Co4Pd3Ni3 in P3m1, -1% uniaxial strain along [11-20]; HSE; N(E) within ~0.2 eV of E$_F$: 0.332 states/eV per atom; near-E$_F$ spin polarization: -29.81 %; highest spin magnetic moment among all atomic sites: 2.257 μ_B
GeNiSiZr$_2$ in C2/m, (001) in-plane biaxial strain of +2.4%; r²SCAN+rVV10; N(E) within ~0.2 eV of E$_F$: 0.489 states/eV per atom
CuAg5 in Cmmm, +3% biaxial strain in the (001) plane; GGA-PBEsol (remark: doubtful: the k-mesh, or the interpolation on it, may be too coarse); N(E) within ~0.2 eV of E$_F$: 0.263 states/eV per atom
tetragonal DyCu2Pb2 in I4/mmm, tetragonal; GGA-PBEsol (remark: doubtful); N(E) within ~0.2 eV of E$_F$: 1.726 states/eV per atom
Se$_2$Ta in Fmm2, (010) biaxial strain, ε$_∥$ = +2%, ε$_⊥$ = 0; r²SCAN+D3(BJ); N(E) within ~0.2 eV of E$_F$: 0.809 states/eV per atom; avg. Fermi velocity v$_F$: 2.591 10⁵ m/s; E$_{strain}$: 12.09 meV atom⁻¹; mean in-plane stress σ$_∥$ (positive = tensile): 4.147 GPa
C$_4$SiTaTi$_2$ in P3m1, (10$\bar{1}$0) in-plane biaxial strain of -4.5%; HSE; N(E) within ~0.2 eV of E$_F$: 0.183 states/eV per atom; E$_{strain}$: 54.86 meV atom⁻¹; mean in-plane stress σ$_∥$ (positive = tensile): -15.67 GPa
ScCu2Zn in P4/mmm; BEEF-vdW; N(E) within ~0.2 eV of E$_F$: 0.555 states/eV per atom; avg. Fermi velocity v$_F$: 4.949 10⁵ m/s
Pd$_6$Si in P4/mmm; M06-SX; N(E) within ~0.2 eV of E$_F$: 0.210 states/eV per atom
NiRu$_2$Ti in I$\bar{4}$m2; r²SCAN; N(E) within ~0.2 eV of E$_F$: 0.959 states/eV per atom; avg. Fermi velocity v$_F$: 3.347 10⁵ m/s
ThCr2Si2-type As$_2$BaRh$_2$; r²SCAN; N(E) within ~0.2 eV of E$_F$: 0.664 states/eV per atom
Co$_4$Ti$_5$W in P4/mmm, P = 10 GPa; GGA-PBEsol; N(E) within ~0.2 eV of E$_F$: 0.989 states/eV per atom
Ca$_2$O$_6$RhZn in C2/m, P = 5 GPa; LDA; N(E) within ~0.2 eV of E$_F$: 0.656 states/eV per atom; near-E$_F$ spin polarization: -1.11 %; highest spin magnetic moment among all atomic sites: 0.685 μ_B
ordered IrMoSi$_{1.5}$Ge$_{0.5}$ in P4mm; LDA; N(E) within ~0.2 eV of E$_F$: 0.648 states/eV per atom
ordered Ta$_{0.2}$Nb$_{0.8}$ in I4/m; vdW-DF3-opt2; N(E) within ~0.2 eV of E$_F$: 1.489 states/eV per atom
AgCo$_4$Rh$_3$ in Pmm2; GGA-PBEsol; N(E) within ~0.2 eV of E$_F$: 1.211 states/eV per atom; near-E$_F$ spin polarization: -27.67 %; highest spin magnetic moment among all atomic sites: 1.798 μ_B
BiTaTe4 in C2/m; HSE06+D3(BJ); N(E) within ~0.2 eV of E$_F$: 0.189 states/eV per atom
CoPdSi in P4/nmm; MS-B86bl; N(E) within ~0.2 eV of E$_F$: 0.458 states/eV per atom
BiCuInNi$_3$ in P3m1; HSE; N(E) within ~0.2 eV of E$_F$: 0.296 states/eV per atom
Ir$_2$Ni$_2$Ru$_3$ in R$\bar{3}$m, (10$\bar{1}$0) in-plane biaxial strain of +1%; r²SCAN; N(E) within ~0.2 eV of E$_F$: 1.237 states/eV per atom; E$_{strain}$: 4.874 meV atom⁻¹; mean in-plane stress σ$_∥$ (positive = tensile): 5.834 GPa
alpha-Sn in Fd-3m, +1.5% shear strain between [001] and [110]; WC; N(E) within ~0.2 eV of E$_F$: 0.073 states/eV per atom
1T-Se$_2$Ti in P$\bar{3}$m1, uniaxial strain ∥ [1$\bar{1}$00]: +1.5%, transverse dimensions constant; HSE06+D3(BJ); N(E) within ~0.2 eV of E$_F$: 0.063 states/eV per atom
Ni3Co7 in C2/m; r²SCAN; N(E) within ~0.2 eV of E$_F$: 0.851 states/eV per atom; near-E$_F$ spin polarization: -68.99 %; highest spin magnetic moment among all atomic sites: 1.938 μ_B
Ag$_5$Lu$_4$Zr in P4/mmm; vdW-DF-cx; N(E) within ~0.2 eV of E$_F$: 0.782 states/eV per atom
AsCu$_3$S$_4$ in P$\bar{4}$3m, uniaxial strain ∥ [001]: +3%, transverse dimensions constant; MS-B86bl; N(E) within ~0.2 eV of E$_F$: 0.353 states/eV per atom; E$_{strain}$: 4.278 meV atom⁻¹; uniaxial stress (tension positive): 3.168 GPa
GeReTa in P$\bar{6}$2m; r²SCAN; N(E) within ~0.2 eV of E$_F$: 0.562 states/eV per atom
Ba$_2$O$_6$YZr in C2/m, (010) in-plane biaxial strain of +2.25%; LDA; N(E) within ~0.2 eV of E$_F$: 0.994 states/eV per atom
Ag$_2$Au$_4$Li$_3$ in C2/m; GGA-PBEsol; N(E) within ~0.2 eV of E$_F$: 0.247 states/eV per atom
Mo$_5$Ni$_2$Ru$_3$ in Cm, P = 10 GPa; r²SCAN+rVV10; N(E) within ~0.2 eV of E$_F$: 0.859 states/eV per atom
NiPt$_2$Ru$_3$ in C2/m; r²SCAN+rVV10; N(E) within ~0.2 eV of E$_F$: 1.169 states/eV per atom
Mn2AlB2 MAB phase in Cmmm, +2.4% biaxial strain in the (100) plane, other dimensions held; HSE (remark: doubtful: the cells may be in different spin or electronic states, so their differences needn't come from the stated change); N(E) within ~0.2 eV of E$_F$: 0.216 states/eV per atom; near-E$_F$ spin polarization: -50.15 %; highest spin magnetic moment among all atomic sites: 2.875 μ_B; E$_{strain}$: -164.2 meV atom⁻¹; mean in-plane stress σ$_∥$ (positive = tensile): -16.00 GPa; vs observed: unstrained Mn2AlB2 (Cmmm): ordered moment 0.71 μB (for Mn, at 1.6 K, by neutron diffraction)
Sc2SbTe in Pmmn; OFR2; N(E) within ~0.2 eV of E$_F$: 0.490 states/eV per atom
BiS$_3$Sc$_4$ in I4/mmm, uniaxially strained by +1% along [110]; r²SCAN; N(E) within ~0.2 eV of E$_F$: 0.476 states/eV per atom; E$_{strain}$: 0.599 meV atom⁻¹; uniaxial stress (tension positive): 1.011 GPa